Compound & Symmetry & Case & Functional & Remark & Result & experiment \\
\hline
Pb2SnSTe2 & Cm & - & PET-OMat-S (machine-learned potential) & - & highest zone-centre vibration of the computed cell 169.5 cm⁻¹ & - \\
TaWSiC3 & P3m1 & - & PBEsol & - & bulk modulus 232 GPa & - \\
MoV2S4Se2 & P-3m1 & - & r2SCAN+rVV10 & doubtful; without LO-TO splitting & highest zone-center phonon frequency 394 cm⁻¹ & - \\
Zr$_2$PdAu & Fm$\bar{3}$m & - & rSCAN & - & density of states within about 0.2 eV of the Fermi level 1.137 states/eV per atom; mean Fermi velocity 4.049 10⁵ m/s & - \\
Be$_3$CdZn$_3$Te$_7$ & R3m & - & HISS & - & theoretical smallest direct gap 2.628 eV & - \\
CaRu$_2$P$_2$ & I4/mmm & fixed CaCo$_2$P$_2$ cell & r2SCAN & - & density of states within about 0.2 eV of the Fermi level 0.327 states/eV per atom & - \\
Ca$_2$CdC$_3$N$_6$ & C2/m & - & AM05 & - & energy of mixing from CdCN2 and CaCN2 in the R-3m structure 0.132 meV/atom & - \\
wurtzite aluminium nitride & P6$_3$mc & +1% uniaxial deformation along [0001], cell otherwise fixed & SCAN+rVV10 & - & theoretical smallest direct gap 4.892 eV & unstrained AlN (P63mc): band gap = 6.28 eV \\
BaGeAs$_2$O$_8$ & C2/m & -1% (001) biaxial strain & HSE12s & - & theoretical smallest direct gap 5.674 eV & - \\
Nb$_2$PtPd & P4/mmm & - & rSCAN & - & volume 16.1 Å³ per atom & - \\
germanium & P4$_3$2$_1$2 & +1.5% (001) biaxial strain & SevenNet-0 (machine-learned potential) & - & volume 21.5 Å³ per atom & unstrained Ge (P43212): volume = 20.45 Å³/atom (diffraction) \\
Mg$_2$Ti$_2$Zr & I4/mmm & - & HSE06 & - & formation energy 0.11 eV per atom & - \\
Sc$_3$YAl$_8$ & P3m1 & - & PET-OMat-S (machine-learned potential) & - & formation energy -0.50 eV per atom & - \\
HfZrS$_2$Te$_2$ & P$\bar{3}$m1 & +0.5% (0001) biaxial strain & HSE06 & - & density of states within about 0.2 eV of the Fermi level 0.227 states/eV per atom & - \\
Hg5SeTe4 & I-4m2 & - & PBEsol & - & volume 33.3 Å³ per atom & - \\
ScPt$_2$Ga$_4$ & R$\bar{3}$m & - & r2SCAN & - & density 10.23 g/cm³; mean distance to the nearest neighbour 2.586 Å; lattice constant a 4.339 Å; lattice constant c 21.33 Å; mean distance from the Pt site to its 11 nearest neighbours 2.773 Å & - \\
La$_2$Au$_2$S$_5$O & P1 & - & optB88-vdW & - & formation energy -1.43 eV per atom & - \\
WCu2Ni & P4/mmm & on the lattice of WRu2Ni & PBEsol+SOC & - & density of states within about 0.2 eV of the Fermi level 1.372 states/eV per atom; largest spin moment on one atom 0.754 μB; largest orbital moment on one atom, in size 0.130 μB & - \\
ZnZrN$_2$ & I$\bar{4}$2d & - & PET-OMat-S (machine-learned potential) & - & mean lattice thermal conductivity at 300 K 17.30 W/(m K); lattice thermal conductivity across the c axis at 300 K 16.75 W/(m K); lattice thermal conductivity along the c axis at 300 K 18.39 W/(m K); mean lattice thermal conductivity at 300 K with a single isotope of each element 18.01 W/(m K) & - \\
TiVW & P3m1 & - & WC & - & density of states within about 0.2 eV of the Fermi level 1.259 states/eV per atom; mean Fermi velocity 2.773 10⁵ m/s & - \\
Zr$_2$AuCu & P4/mmm & - & PET-OMat-S (machine-learned potential) & doubtful: it relaxed to a cell whose proportions differ from the given one's by over 8% & formation energy -0.31 eV per atom & - \\
Li2CaTiO4 & I-42m & - & r2SCAN & - & static dielectric constant 10.5 & - \\
Sc3CuNi2 & P4/mmm & - & vdW-DF3-opt2 & - & volume 15.8 Å³ per atom & - \\
SrInS$_2$Cl & C2/m & - & GW (G0W0@r2SCAN) & - & theoretical band gap 3.29 eV & - \\